DFT results

## orthorhombic Pr₃Mg₂Zn₉ intermetallic (Immm, no. 71)
r2SCAN+rVV10 results
density: 6.45 g/cm³
energy above competing phases: 7 meV/atom
states at Fermi level: 0.53 per eV per atom

## YTi2O5 (Pmn21)
r2SCAN+DMFT at 600 K with no U on the anions results
photon energy at which an insulator's absorption reaches 5 per μm by DMFT: 5.2 eV
solar absorptance of a 200 nm film by DMFT: 31.9 %
absorption coefficient at 633 nm by DMFT: 3.7 per μm
reflectance at 633 nm by DMFT: 12 %
gap of the paramagnet in DMFT's optics: 1.2 eV

## tetragonal NaPd₄Tl₆ intermetallic (I-42m, no. 121)
DFT (r2SCAN) results
theoretical band gap: 0.00 eV

## MnTi2S6 (P-31m)
DFT (r2SCAN) results
net magnetic moment: 0.00 μB per atom

## trigonal Ba₂TeCl₂ (P-3m1, no. 164)
hybrid DFT (HSE06) results
theoretical band gap: 3.73 eV

## wurtzite-derived orthorhombic ZnSnN₂ (Pna2₁, no. 33)
AMSET (on r2SCAN's bands) results
mobility of electrons in the photodiode: 3986.1 cm²/(V s)
mobility of holes in the photodiode: 51.0 cm²/(V s)

## monoclinic manganese scandium sulfide MnSc₄S₇ (Cm, no. 8)
time-dependent LDA results
main peak of electron energy loss by TDDFT: 20.4 eV

## chalcopyrite-type ZnSiP₂
strained cells' stresses (r2SCAN) results
longitudinal modulus, as AMSET was given it: 173 GPa

## chalcopyrite MgGeP₂, temperature: 300
Boltzmann equation in PBEsol results
mean lattice thermal conductivity at 300 K by the Boltzmann equation in PBEsol: 16.35 W/(m K)
lattice thermal conductivity in its worst direction at 300 K by the Boltzmann equation in PBEsol: 15.72 W/(m K)
ratio of the best direction's lattice thermal conductivity to the worst's at 300 K by the Boltzmann equation in PBEsol: 1.12
mean width of the phonons, as a share of their frequency, at 300 K by the Boltzmann equation in PBEsol: 0.94 %
share of the lattice thermal conductivity that is tunnelling between modes at 300 K by the Boltzmann equation in PBEsol: 1.28 %

## hexagonal Sc₅Ru₃ intermetallic (P6₃/mcm, no. 193)
anisotropic Eliashberg theory in r2SCAN results
superconducting temperature by anisotropic Eliashberg theory in r2SCAN, with any correction for spin-orbit coupling: 2.2 K

## triclinic palladium telluride Pd₁₃Te₂ (P-1, no. 2)
r2SCAN, with independent particles results
film's extinction coefficient k at 365 nm: 2.68
film's refractive index n at 365 nm: 1.63

## HoTiFe8Co3 (Imm2), (010) surface
DFT (r2SCAN) results
surface energy: 2.23 J/m²

## monoclinic Sr₂AgIn₃ intermetallic (Cm, no. 8)
DFT (r2SCAN) results
shear modulus: 24 GPa
Young's modulus: 61 GPa

## orthorhombic Y₄NiAu₃ intermetallic (Pmm2, no. 25)
DFT (r2SCAN) results
formation energy: -0.80 eV per atom

## trigonal magnesium vanadium oxide Mg₄V₂O₉ (P-3c1, no. 165)
r2SCAN+U results
shear modulus: 74 GPa
Young's modulus: 194 GPa

## SrCeO3 (Pnma)
hybrid DFT (HSE06) results
formation energy: -3.20 eV per atom
experiment: formation enthalpy -1687 kJ/mol, or -3.497 eV/atom (298.15 K, solution calorimetry in HCl + KI)